Calculated properties

With GGA-PBEsol, we obtain for La2Se2HI [Pmm2] (+2% biaxial strain in the (100) plane, other dimensions held) a mean nearest-neighbour distance of 2.696 Å, a shortest center-to-vertex distance in the La coordination polyhedron of 2.263 Å and a largest La–ligand distance in the first coordination shell of 2.403 Å.

Calculations on Co3Pt2Pd2 [#139] with EAM (force field) (remark: doubtful: it relaxed to a cell whose proportions differ from the given one's by over 8%) yield a wavenumber of the lowest-lying optical phonon at the Brillouin zone centre (negative if imaginary) of 63.53 cm-1.

With GGA-PBEsol, we obtain for Sc5PtSb3 [#193] a density of electronic states g(E) within roughly 0.4 eV on either side of the Fermi level of 0.924 states/eV per atom.

Calculations on ordered Cd0.5Zn0.5S [#31] with GGA-PBE yield a volume of 23.0 Å³ per atom.

Calculations on cubic SrTiO3 [#221] with GGA-PBEsol yield a formation enthalpy of -3.24 eV/atom. As measured, it has a formation enthalpy of -1684 kJ/mol, or -3.491 eV/atom (cubic).

With r²SCAN, we obtain for ZnTe [F-43m] a directionally averaged hole effective mass (harmonic mean) of 0.226 m₀ and a melting point of 1429 K. As measured, it has a hole mass of 0.6 m_e (300 K) and a melting point of 1568 K (handbook value).

Calculations on Al4O5 [#63] (at 10 GPa) with GGA-PBEsol yield a calculated Eg^dir of 0.892 eV.

Calculations on ordered InGa0.5Al0.5Se3 [#146] with MACE-MPA-0 (machine-learned potential) yield a wavenumber of the lowest-lying optical phonon at the Brillouin zone centre (negative if imaginary) of 38.87 cm-1.

With GGA-PBEsol, we obtain for NiAs-type RhBi a ρ0λ within the basal plane of 8.365 10⁻¹⁶ Ω m² and a product of resistivity and electron mean free path along the c direction of 11.51 10⁻¹⁶ Ω m².

With GGA-PBEsol, we obtain for ordered Si0.5Ge0.5 [#8] (+1.2% uniaxial strain along [010]) an a-axis length of 20.39 Å, a lattice parameter b of 3.980 Å, a lattice parameter c of 5.529 Å, a mass density of 3.872 g cm⁻³, a mean nearest-neighbour distance of 2.384 Å and a shortest center-to-vertex distance in the Ge coordination polyhedron of 2.399 Å.

Calculations on Co2CuPtAl4 [P1] with r²SCAN yield a largest Pt–ligand distance in the first coordination shell of 2.988 Å.

Calculations on BaVI6O18 [#1] with PBE+U yield a formation enthalpy of -1.24 eV/atom.

With r2SCAN+rVV10, we obtain for a sheet of ordered MoS1.5Se0.5 an electron affinity χ of 4.30 eV.

With rigid-ion Morse (force field), we obtain for anatase TiO2 [I41/amd] (-2% uniaxial strain along [001]) an E_strained − E_unstrained of 2.012 meV/atom and a uniaxial stress (+ tensile, − compressive) of -2.870 GPa.

With LAK, we obtain for Pb2ZrRuO6 [#160] (on the lattice of Pb2ZrSnO6) a density of electronic states g(E) within roughly 0.2 eV on either side of the Fermi level of 0.337 states/eV per atom, a spin polarization near the Fermi level of -100 % and a largest single-site spin moment (m_max) of 1.501 Bohr magnetons.

With PBE+D3(BJ), we obtain for ordered Mg0.5Zn0.5O [#51] (-2% biaxial strain in the (100) plane) a volume of 11.1 Å³ per atom.